{"compound": "Ba8Sb4OH2", "space_group": "I4/mmm, tetragonal", "system": "+1.2% biaxial strain in the (001) plane", "method": "DFT (PBEsol)", "perpendicular strain ε⊥ along the (001) normal [%]": -0.568}
{"compound": "TiWO5", "space_group": "Pmn21", "system": "-1% biaxial strain in the (001) plane", "method": "HSEsol", "calculated direct gap Eg,dir [eV]": 2.915}
{"compound": "KLaSn2O6", "space_group": "P4/mmm, tetragonal", "method": "DFT (PBEsol)", "ΔHf [eV/atom]": -2.0}
{"compound": "ordered W0.5Mo0.5Se2", "space_group": "P21/m, monoclinic", "system": "-1.2% uniaxial strain along [100]", "method": "SevenNet-l3i5+D3(BJ) (machine-learned potential)", "elastic strain energy [meV atom⁻¹]": 0.731, "uniaxial tensile stress (negative in compression) [GPa]": -0.937}
{"compound": "Cu2ZnZrS4", "space_group": "I-4, tetragonal", "method": "PET-OMat-S (machine-learned potential)", "volume [Å³ per atom]": 20}
{"compound": "In4AlGa3P6As2", "space_group": "Pm, monoclinic", "system": "-2.4% biaxial strain in the (001) plane, other dimensions held", "method": "HSE06@PBE", "calculated E_gap [eV]": 1.0}
{"compound": "GeSc2Se2Te2", "system": "sheet", "method": "DFT (PBEsol)", "average distance from each atom to its closest neighbor [angstrom]": 2.713, "distance between the outermost atomic planes [angstrom]": 10.18, "length of lattice vector a [angstrom]": 3.889, "mean bond length between the Sc site and its 6 nearest neighbours [angstrom]": 2.759}
{"compound": "La4BiSb", "space_group": "Cmmm", "method": "AM05", "remark": "doubtful: it includes the strain energy of another functional's geometry", "ΔHf [eV/atom]": -0.8}
{"compound": "PdMg2Zn", "space_group": "P4/mmm", "method": "MACE-MPA-0 (machine-learned potential)", "remark": "without LO-TO splitting", "ω_max(Γ) [cm^-1]": 258}
{"compound": "Fe2SbTe", "space_group": "P-6m2", "system": "-1.6% uniaxial strain along [0001]", "method": "DFT (r2SCAN)", "electronic density of states near the Fermi level (within about 0.2 eV) [states/eV per atom]": 0.833, "⟨vF⟩ [10⁵ m/s]": 2.929, "spin polarisation near the Fermi level [%]": -34.02, "largest local magnetic moment (spin contribution) [μB]": 1.868}
{"compound": "wurtzite HgTe", "method": "RPBE", "volume [Å³ per atom]": 39, "experiment": "HgTe (F-43m): volume 34.01 Å³/atom (diffraction)"}
{"compound": "Co4TiAl3", "space_group": "Im-3m", "system": "on the lattice of Co4Al3Fe", "method": "PW91", "total magnetic moment per atom [μ_B/atom]": 0.0}
{"compound": "wurtzite GaN", "space_group": "P63mc", "method": "AM05", "volume [Å³ per atom]": 11, "experiment": "volume 11.52 Å³/atom (diffraction)"}
{"compound": "ordered Mg0.4Zn0.6O", "space_group": "R-3m, rhombohedral", "system": "at 9 GPa", "method": "DFT (PBE)", "volume [Å³ per atom]": 9}
{"compound": "ScInAl2N4", "space_group": "Pm, monoclinic", "method": "GW (G0W0 from PBE)", "calculated E_gap [eV]": 3.3}
{"compound": "NaBr", "space_group": "Fm-3m, cubic", "system": "on the lattice of AgBr", "method": "GW (G0W0 from LDA)", "calculated direct gap Eg,dir [eV]": 6.887, "experiment": "unstrained NaBr (Fm-3m): band gap 7.4 eV"}
{"compound": "Ga3PAs2", "space_group": "Cc", "method": "HSE06@PBE", "calculated E_gap [eV]": 1.7}
{"compound": "InAl2GaPAs3", "space_group": "Pm", "system": "+0.5% biaxial strain in the (001) plane", "method": "DFT (PBEsol)", "calculated direct gap Eg,dir [eV]": 0.984}
{"compound": "AsSb3", "space_group": "Cm", "method": "rVV10", "remark": "doubtful", "electronic density of states near the Fermi level (within about 0.2 eV) [states/eV per atom]": 0.089}
{"compound": "chalcopyrite ZnSnP2", "space_group": "I-42d, tetragonal", "system": "+3% uniaxial strain along [001], other dimensions held", "method": "SevenNet-0 (machine-learned potential)", "elastic strain energy [meV atom⁻¹]": 5.645, "uniaxial tensile stress (negative in compression) [GPa]": 2.534}
{"compound": "PBr3", "space_group": "P63, hexagonal", "system": "+0.5% biaxial strain in the (0001) plane", "method": "PBE0", "calculated E_gap [eV]": 4.8}
{"compound": "NiCl2", "system": "sheet, +1.2% biaxial strain in its plane", "method": "hybrid DFT (HSE06)", "largest local magnetic moment (spin contribution) [μB]": 1.593}
{"compound": "Na2O", "space_group": "Pn-3m, cubic", "system": "on the lattice of Ag2O", "method": "HSEsol", "calculated E_gap [eV]": 2.0}
{"compound": "LiHNb2O6", "space_group": "R3, rhombohedral", "system": "at 6 GPa", "method": "DFT (PBEsol)", "length of lattice vector a [angstrom]": 4.793, "c-axis lattice parameter [angstrom]": 13.98, "density [g/cc]": 5.189, "average distance from each atom to its closest neighbor [angstrom]": 1.724, "distance from niobium to the closest atom in its first coordination shell [angstrom]": 1.860, "maximum distance from Nb to its first-shell neighbors [angstrom]": 2.030}
{"compound": "wurtzite Si0.5Ge0.5", "space_group": "P63mc, hexagonal", "method": "hybrid DFT (HSE06)", "calculated E_gap [eV]": 1.0, "experiment": "Si0.5Ge0.5 (alloy, amorphous): optical gap 1.45 eV (film, hydrogenated a-Si,Ge:H, about 50 at.% Ge, glow discharge, Tauc plot)"}
{"compound": "Mo4Fe2C", "space_group": "Fd-3m, cubic", "method": "DFT (PBE)", "total magnetic moment per atom [μ_B/atom]": 0.4}
{"compound": "Cs3CrGe2O7", "space_group": "C2/c, monoclinic", "method": "PBE+U", "largest local magnetic moment (spin contribution) [μB]": 2.910}
{"compound": "2H-GaAs", "method": "DFT (PBE)", "ΔHf [eV/atom]": -0.3, "experiment": "GaAs (F-43m): formation enthalpy -71 kJ/mol, or -0.368 eV/atom (298 K)"}
{"compound": "GaTe", "system": "sheet, -1% biaxial strain in its plane", "method": "PET-OMat-S (machine-learned potential)", "elastic strain energy [meV atom⁻¹]": 1.328, "mean in-plane stress (σxx + σyy)/2 (negative in compression) [N/m]": -0.521}
{"compound": "InAgO", "space_group": "P4/mmm, tetragonal", "method": "SevenNet-l3i5 (machine-learned potential)", "second-order elastic constant C44 [GPa]": 9.78, "Poisson's ratio from the Hill-averaged bulk and shear moduli": 0.387, "longitudinal sound velocity vl (polycrystalline) [km s⁻¹]": 2.920, "speed of sound (shear waves, polycrystal) [km s⁻¹]": 1.252, "θD from the mean sound velocity [K]": 162.6}
{"compound": "ordered AlAs0.5Sb0.5", "space_group": "R3m, rhombohedral", "method": "DFT (PBE)", "frequency of the lowest Γ-point optical mode (negative values denote imaginary frequencies) [cm^-1]": 59.81}
{"compound": "LaScO3", "space_group": "I4/mcm", "method": "MACE-MPA-0+D3(BJ) (machine-learned potential)", "remark": "without LO-TO splitting", "ω_max(Γ) [cm^-1]": 729}